Simulation summary

rhombohedral carbon dioxide (CO$_{2}$) (space group R$\bar{3}$c, #167) was studied in HISS, where its calculated band gap E$_{g}$ equals 9.53 eV.
Within r2SCAN meta-GGA, orthorhombic BeMg$_{2}$SeTe$_{2}$ (space group Imm2, #44) is found to have a calculated band gap E$_{g}$ of 2.19 eV.
monoclinic Sc$_{2}$Fe$_{2}$CSn$_{2}$ (space group C2/m, #12) (AFM, alternating (010) planes) was studied in DFT-LDA, where its calculated band gap E$_{g}$ equals 0.00 eV.
Within DFT (PBEsol), tetragonal MnAu$_{9}$Cu$_{2}$ (space group P4/mmm, #123) (external pressure of 10 GPa) is found to have a calculated band gap E$_{g}$ of 0.00 eV.
Within HISS, tetragonal Ag$_{2}$CuAl (space group P4/mmm, #123) (lattice parameters set to Ni$_{2}$CuAl values) is found to have a calculated band gap E$_{g}$ of 0.00 eV.
tetragonal oxygen (O) (space group P4$_{1}$2$_{1}$2, #92) was studied in r²SCAN+D3(BJ), where its calculated band gap E$_{g}$ equals 2.15 eV.
monoclinic ordered Ga$_{0.5}$Al$_{0.5}$P$_{0.25}$Sb$_{0.75}$ (space group C2, #5) was studied in LAK, where its calculated band gap E$_{g}$ equals 1.35 eV.
monoclinic Ti$_{3}$NbFe (space group C2/m, #12) was studied in OFR2, where its calculated band gap E$_{g}$ equals 0.00 eV.
tetragonal Ir$_{8}$Ag (space group I4/mmm, #139) was studied in HSE06 hybrid DFT, where its calculated band gap E$_{g}$ equals 0.00 eV.
Within DFT (PBEsol), tetragonal Cs$_{2}$MgBr$_{2}$Cl$_{2}$ (space group I4/mmm, #139) is found to have a calculated band gap E$_{g}$ of 4.25 eV.
Within HSE06 hybrid DFT, tetragonal CaAg$_{2}$SnSe$_{4}$ (space group I$\bar{4}$2m, #121) is found to have a calculated band gap E$_{g}$ of 1.57 eV.
Within SOGGA11-X, tetragonal carbon diselenide (CSe$_{2}$) (space group P4$_{2}$/mnm, #136) (2 GPa, relaxed from P42/mnm) is found to have a calculated band gap E$_{g}$ of 4.10 eV.
Within rev-vdW-DF2, rhombohedral InSbSeTe$_{2}$ (space group R3m, #160) (external pressure of 4 GPa) is found to have a calculated band gap E$_{g}$ of 0.00 eV.
Within HSE06 hybrid DFT, tetragonal Ni$_{4}$SnSb (space group P4mm, #99) is found to have a calculated band gap E$_{g}$ of 0.00 eV.
Within HISS, orthorhombic Gd$_{4}$PtHg$_{2}$Ga (space group Pmmm, #47) is found to have a calculated band gap E$_{g}$ of 0.00 eV.
Within HSE06 hybrid DFT, corundum-type Mg$_{4}$Ta$_{2}$O$_{9}$ (external pressure of 3 GPa) is found to have a calculated band gap E$_{g}$ of 5.98 eV.
tetragonal Ta$_{3}$Ir$_{4}$Ag (space group P4/mmm, #123) was studied in r2SCAN meta-GGA, where its calculated band gap E$_{g}$ equals 0.00 eV.
InAl2NAsP (space group Pm) was studied in MS0, where its calculated band gap E$_{g}$ equals 0.00 eV.
Within HSE06 hybrid DFT, La2NiSb (space group Pnma) (-2% uniaxial strain along [001]) is found to have a calculated band gap E$_{g}$ of 0.00 eV.
Within r2SCAN meta-GGA, wurtzite-derived beta-copper gallium oxide is found to have a calculated band gap E$_{g}$ of 0.24 eV. As measured, CuGaO2 (Pna21) has a band gap of 1.47 eV (powder, diffuse reflectance absorption edge).
Ta2NbSbO10 (space group Pm) (+1.5% biaxial strain in the (010) plane) was studied in rev-vdW-DF2, where its calculated band gap E$_{g}$ equals 1.66 eV.
triclinic C$_{14}$H$_{12}$O$_{8}$S$_{4}$ (space group P$\bar{1}$, #2) ((001) plane strained biaxially by +1%) was studied in r²SCAN+D3(BJ), where its calculated band gap E$_{g}$ equals 0.97 eV.
orthorhombic Ca$_{2}$MnO$_{3}$ (space group Immm, #71) (uniaxially strained by +3.6% along [010], zero transverse strain) was studied in HSE06 hybrid DFT, where its calculated band gap E$_{g}$ equals 3.92 eV.
Within r2SCAN meta-GGA, tetragonal Ti$_{2}$Nb$_{2}$MoNi (space group P4mm, #99) ((110) plane strained biaxially by -1.5%) is found to have a calculated band gap E$_{g}$ of 0.00 eV.
monoclinic AgH$_{4}$C$_{2}$N$_{3}$Se$_{2}$ (space group P2$_{1}$/c, #14) was studied in evGW0@r²SCAN, where its calculated band gap E$_{g}$ equals 3.76 eV.
Within HSE06 hybrid DFT, monoclinic Ba$_{2}$Au$_{2}$Te$_{2}$Se (space group C2/m, #12) is found to have a calculated band gap E$_{g}$ of 1.50 eV.
Within DFT (PBEsol), monoclinic ScHf$_{5}$N$_{6}$ (space group C2/m, #12) (external pressure of 4 GPa) is found to have a calculated band gap E$_{g}$ of 0.00 eV.
triclinic C$_{7}$H$_{5}$NO$_{5}$ (space group P$\bar{1}$, #2) ((100)-plane biaxial strain: +1.6%, cell clamped out of plane) was studied in DD-r²SCANH, where its calculated band gap E$_{g}$ equals 5.28 eV.
Within HSE12, orthorhombic Mo$_{2}$NbSnS$_{8}$ (space group Amm2, #38) (under uniaxial strain of -0.8% in the [001] direction) is found to have a calculated band gap E$_{g}$ of 0.00 eV.
monoclinic RbNaCuP (space group P2$_{1}$/m, #11) was studied in HSE06 hybrid DFT, where its calculated band gap E$_{g}$ equals 1.57 eV.
monoclinic C$_{6}$H$_{2}$F$_{4}$O$_{2}$ (space group P2$_{1}$/c, #14) ((010) plane strained biaxially by +3%) was studied in DD-RSH-CAM, where its calculated band gap E$_{g}$ equals 6.63 eV.
monoclinic ordered Mg$_{0.5}$Hg$_{0.5}$S (space group Cm, #8) ((001)-plane biaxial strain: +2%, cell clamped out of plane) was studied in HSE06 hybrid DFT, where its calculated band gap E$_{g}$ equals 1.96 eV.